compound, symmetry, functional, volume [Å³ per atom], experiment
MgO20P4V4, #1, r²SCAN+U, 11, -
Ag2Cl9Cs3Hg, #164, r²SCAN+rVV10, 27, -
AgAlLa2Se5, #36, r²SCAN+rVV10, 25, -
MgNi3Zn2, #123, r²SCAN, 12, -
Cs2Pb2Te2Se, C2/m, r²SCAN+rVV10, 43, -
CrO8PaSb2, #65, r²SCAN+U, 13, -
N7P3Pm2, #15, r²SCAN, 12, -
Bi3LaPd3, #176, r²SCAN+rVV10, 24, -
I6KNp, #12, r²SCAN+rVV10, 46, -
LiMo2O12Y5, #8, r²SCAN+U, 13, -
GaMnPtTi, #216, r²SCAN, 15, -
AgAuGa, #187, r²SCAN, 17, -
Ag3BiO3, #80, r²SCAN, 16, volume = 15.83 Å³/atom (diffraction)
Ag2BaTe2, #139, r²SCAN+rVV10, 29, -
UNpNiOs, F-43m, r²SCAN, 16, -
PbU2Se5, P21/c, r²SCAN+rVV10, 26, volume = 25.70 Å³/atom (diffraction)